Simulation summary

MACE-MPA-0 (machine-learned potential) run on PtCuSn2 intermetallic (P-3m1) finished: shear modulus (Hill average) = 23.46 GPa, Young's modulus (Hill average) = 64.32 GPa, elastic constant C11 = 105.3 GPa, elastic constant C12 = 74.93 GPa, elastic constant C13 = 55.75 GPa, elastic constant C33 = 170.7 GPa
SevenNet-l3i5 (machine-learned potential) run on TiV3Co2Pd2Si4 (Pm) finished: bulk modulus = 183 GPa
DFT-LDA run on orthorhombic MgSiN2 (Pna21), (010) surface, 9.7 Å film (remark: doubtful: it includes the strain energy of another functional's geometry) finished: surface energy = 2.34 J/m²
HSE06@PBE run on HfSn2S5Se (P3m1), neutral Hf-on-Sn antisite (next to 6 S), 36-atom cell finished: theoretical widest gap near the Fermi level = 1.016 eV, theoretical gap between filled and empty levels = 1.016 eV
HSE06@PBE run on Cs2MoTlF6 (Fm-3m) finished: largest spin moment on one atom = 2.453 μB
r2SCAN meta-GGA run on alpha-SnO (P4/nmm), neutral hydrogen at an interstitial site (H_{i}), 32-atom simulation cell, -0.75% equibiaxial strain parallel to (001) finished: density of states within about 0.4 eV of the Fermi level = 0.071 states/eV per atom
SCAN run on TiZrCN (P4mm), chlorine dopant on a carbon site (Cl_{C}) (next to 5 Ti and 1 Zr), 1/8 substitution (remark: doubtful: it includes the strain energy of another functional's geometry) finished: substitution energy = 0.90 eV
GLLB-SC run on ordered GeS0.5Se0.5 (Pmc21) finished: mean electron effective mass = 0.26 electron masses
GGA-PBEsol run on monoclinic Ga2O3, (100) surface plane, d_slab = 17.9 Å finished: theoretical smallest direct gap = 2.219 eV [measured: bulk Ga2O3 (β, C2/m): smallest direct gap = 4.9 eV (ARPES)]
PET-OMAD-S (machine-learned potential) run on LaIn3 intermetallic (Pm-3m), (111) surface plane, d_slab = 13.9 Å finished: surface energy = 0.64 J/m²
GGA-PBE run on hafnium nitride HfN (P63/mmc), (10-10) surface plane, d_slab = 10.9 Å finished: mean distance to the nearest neighbour = 2.231 Å, distance between the film's outermost nuclei = 9.589 Å, shortest distance between two atoms = 2.185 Å
RPBE run on ordered Sc0.5In0.5N (C2/m) (remark: doubtful: it includes the strain energy of another functional's geometry) finished: formation energy = -0.56 eV per atom
GGA-PBEsol run on AgAsO2 (C2), (001) surface, 12.6 Å film finished: surface energy = 0.33 J/m²
GGA-PBEsol run on ordered In0.6Al0.4P0.6As0.4 (Cm) finished: formation energy = -0.33 eV per atom
HSE06 hybrid DFT run on BP (P63/mmc), sheet, 3 layers finished: theoretical smallest direct gap = 0.542 eV [measured: BP (F-43m): smallest direct gap = 4.25 eV (film, photo- and electroreflectance)]
GGA-PBEsol run on LaSn2 intermetallic (Cmmm), (100) surface plane, d_slab = 6.8 Å finished: mean distance to the nearest neighbour = 3.217 Å, distance between the film's outermost nuclei = 4.892 Å, shortest distance between two atoms = 3.175 Å
HSE06 hybrid DFT run on TiSiC2 (P63mc), neutral carbon self-interstitial (C_{i}), 32-atom supercell finished: theoretical widest gap near the Fermi level = 0.907 eV, theoretical gap between filled and empty levels = 0.907 eV
GGA-PBE run on MnFeNi2 (I-4m2) finished: lattice constant a = 3.553 Å, lattice constant c = 7.484 Å, density = 8.023 g/cm³, mean distance to the nearest neighbour = 2.512 Å, shortest distance between two atoms = 2.512 Å
GGA-PBEsol run on ordered Hf0.5Ti0.5WO4 (Cmmm), nitrogen dopant on an oxygen site (N_{O}) (next to 1 Hf and 2 W), 1/16 substitution (remark: doubtful: the average over energy may be far from the value at the Fermi level itself, and can even change the other way) finished: density of states within about 0.4 eV of the Fermi level = 0.396 states/eV per atom
HSE06 hybrid DFT run on B2PN, 2D slab finished: theoretical band gap = 2.81 eV
GGA-PBE run on platinum palladium telluride PtPdTe4 (P21/c), (001) surface plane, d_slab = 6.6 Å finished: theoretical smallest direct gap = 0.413 eV
GGA-PBEsol run on NbMoAs2 (P-6m2), (11-20) surface, 4.8 Å film finished: mean distance to the nearest neighbour = 2.466 Å, distance between the film's outermost nuclei = 3.716 Å, shortest distance between two atoms = 2.274 Å
GGA-PBEsol run on vanadium tin molybdenum oxide V2SnMoO8 (Immm) finished: density of states within about 0.4 eV of the Fermi level = 0.478 states/eV per atom, spin polarisation near the Fermi level = 79.20 %, largest spin moment on one atom = 1.314 μB, energy of mixing from V3MoO8 and Sn3MoO8 in the Immm structure = 45.91 meV/atom
PBE+D3(BJ) run on ordered GaSe0.5S0.5 (P3m1), 2D slab, 4L finished: hole mass (harmonic mean over directions) = 2.579 m_e
SevenNet-0 (machine-learned potential) run on Mg3ZnCd2S3Se3 (P31m) finished: shear modulus (Hill average) = 17.67 GPa, Young's modulus (Hill average) = 47.33 GPa, highest zone-centre vibration of the computed cell = 284.4 cm⁻¹, energy of mixing from MgZnSSe and MgCdSSe in the P3m1 structure = -2.788 meV/atom, Poisson's ratio (Hill average) = 0.339, longitudinal speed of sound in a polycrystal = 4.374 km/s
GGA-PBEsol run on hexagonal Na3Sb (P63/mmc), Sr substituting for Na (11-fold site), 1 in 18 finished: theoretical widest gap near the Fermi level = 0.355 eV, theoretical gap between filled and empty levels = 0.000 eV [measured: Na3Sb (hexagonal, Na3As type, P63/mmc): band gap = 1.1 eV (n-type)]
GGA-PBEsol run on Ba3Pd6P3Sb2As (Cm) finished: mean distance from As to its 5 nearest neighbours = 2.578 Å, mean distance from Sb to its 5 nearest neighbours = 2.711 Å
WC run on trigonal Te (P3121), (0001) surface plane, d_slab = 8.0 Å finished: work function = 4.55 eV [measured: Te (P3121): work function = 4.8 eV (photoelectric)]
PBE+D3(BJ) run on BiSbSTe2 (C2/m) finished: lattice constant a = 20.27 Å, lattice constant b = 4.188 Å, lattice constant c = 7.242 Å, density = 6.696 g/cm³, mean distance to the nearest neighbour = 2.867 Å, β of the conventional cell = 94.31 °
BLYP run on Ni2GeSi (Pmc21), (010) surface, 16.9 Å film (remark: doubtful: it includes the strain energy of another functional's geometry) finished: surface energy = 1.29 J/m²
PBEsol+D3 run on magnesium lead iodide MgPb3I8 (P2/m), 2D slab, 1 ML finished: hole mass (harmonic mean over directions) = 1.422 m_e
GGA-PBEsol run on yttrium indium aluminum oxide Y3InAl4O12 (R3) finished: energy of mixing from InAlO3 and YAlO3 in the R32 structure = -3.389 meV/atom